[HSEsol] platinum telluride PtTe₅ (P2/m, monoclinic): cell volume per atom = 28.4 A^3/atom
[r2SCAN+SOC] Sc₂PBi (P6₃/mmc, hexagonal): cell volume per atom = 22.6 A^3/atom
[PBEsol] V5Si (Cmmm): cell volume per atom = 12.8 A^3/atom
[HSE06] LaLuAg₂Cu₂Zn₆ (Imm2, orthorhombic), biaxially strained by +1.6% in the (010) plane: cell volume per atom = 18.2 A^3/atom
[PET-OMat-S (machine-learned potential)] mercury tin selenide Hg₅Sn₃Se₈ (R3̄m, rhombohedral): cell volume per atom = 25.6 A^3/atom
[LDA] Ca3SnS4 (P4/mmm): cell volume per atom = 22.3 A^3/atom
[B3PW91] francium magnesium zinc iodide Fr₂MgZnI₆ (P3̄m1, trigonal): cell volume per atom = 43.7 A^3/atom
[PBEsol] GaBNP (P3m1), at 8 GPa: cell volume per atom = 11.2 A^3/atom
[SevenNet-l3i5 (machine-learned potential)] indium sulfide In₂S₃ (Imm2, orthorhombic), uniaxial [100] strain of -1%: cell volume per atom = 27.8 A^3/atom [measured: unstrained In2S3 (R-3c): volume = 21.83 Å³/atom (diffraction)]
[HSEsol+SOC] CsKO2Cl (Cm): cell volume per atom = 26.5 A^3/atom
[LDA] intermetallic Sr₂PdAg (P4/mmm, tetragonal): cell volume per atom = 25.2 A^3/atom
[PET-MAD-S 1.6 (machine-learned potential)] Zr₅GeTa₂C₂ (I4/mmm, tetragonal): cell volume per atom = 17.7 A^3/atom